According to r2SCAN, N substituting for S (site 3 of 4) in Ti2Sn2S5Se3 in Cm (1 in 10) has a substitution energy of 2.11 eV. At the TPSS level, Sr2Pd2Si3Ge3 in C2 (remark: doubtful: it includes the strain energy of another functional's geometry) shows an energy of formation of -0.55 eV per atom. According to HSE06, Br substituting for O in alpha-cristobalite GeO2 in P41212 (1 in 16) has a computed widest gap near the Fermi level of 2.143 eV, a computed gap between filled and empty levels of 1.877 eV, a net spin moment of the cell of 1 μB and a largest spin moment on one atom of 0.157 μB. In experiments on undoped GeO2 (rutile, P42/mnm), the band gap is 4.68 eV (10 K, optical absorption). According to HSE06, the (11$\bar{2}$0) face of niobium gold carbide (Nb$_{2}$AuC) in R3m, No. 160 (thickness t = 9.4 Å) has a computed band gap of 0.00 eV. At the HSE06 level, lanthanum gallium nitride (La$_{2}$GaN$_{3}$) in C2/c, No. 15 shows a shortest distance between two atoms of 1.910 Å. According to optB88-vdW, an ordered Ag$_{2}$Te$_{0.5}$Se$_{2.5}$(110) slab in I4/m, No. 87 (thickness t = 12.3 Å) (remark: doubtful: it includes the strain energy of another functional's geometry) has a surface energy of 0.58 J/m². At the vdW-DF-cx level, an ordered TiTa$_{0.5}$Nb$_{1.5}$(010) slab in P$\bar{1}$, No. 2 (thickness t = 10.7 Å) shows a density of states within about 0.2 eV of the Fermi level of 1.446 states/eV per atom. According to PBEsol, titanium-site vanadium in hafnium titanium silicide (HfTiSi) in P31m, No. 157 (1 out of 9) has a density of states within about 0.4 eV of the Fermi level of 0.609 states/eV per atom. At the HISS level, the (111) surface of PdIn2 in Fm-3m (14.7 Å film) shows a density of states within about 0.2 eV of the Fermi level of 0.305 states/eV per atom. At the HSE12s level, the (110) face of rubidium aluminum oxide (RbAlO$_{2}$) in I$\bar{4}$2d, No. 122 (thickness t = 15.8 Å) shows an ionization potential of 5.78 eV. At the r2SCAN level, cobalt-site nickel in Mn-Fe-Co compound Mn$_{2}$Fe$_{5}$Co in I4/mmm, No. 139 (1 out of 4) shows a lattice constant a of 5.816 Å, a lattice constant c of 5.804 Å, a mean distance from the doped site to its 8 nearest neighbours of 2.542 Å and a change in volume per atom of -0.158 %. At the PBEsol level, neutral hydrogen at an interstitial site in Nb-Mn-Au compound NbMnAu$_{2}$ in P4/mmm, No. 123 (32-atom host supercell) shows a density of states within about 0.4 eV of the Fermi level of 0.715 states/eV per atom, a net spin moment of the cell of 0.000 μB and a largest spin moment on one atom of 3.759 μB. At the PBEsol+DMFT level, the (100) face of rubidium sodium manganese fluoride (Rb$_{2}$NaMnF$_{6}$) in I4/mmm, No. 139 (thickness t = 8.8 Å) shows a largest lasting moment of a d shell in the paramagnet of 3.919 μB and a largest instantaneous moment of a d shell of 3.970 μB. At the HSE06+D3 level, a sheet of ordered Hf$_{0.75}$Ti$_{0.25}$S$_{2}$ in R$\bar{3}$m, No. 166 (3 monolayers) shows a computed band gap of 1.47 eV. According to HSE06, ordered In$_{0.25}$Ga$_{0.75}$As in P3m1, No. 156 has a computed widest gap near the Fermi level of 0.779 eV and a computed gap between filled and empty levels of 0.779 eV. In the lab, In0.25Ga0.75As (alloy, F-43m) shows a band gap of 1.18 eV (film, strained on GaAs, optical measurement). At the HSE06 level, TaNbN in P-3m1 shows a computed band gap of 0.00 eV.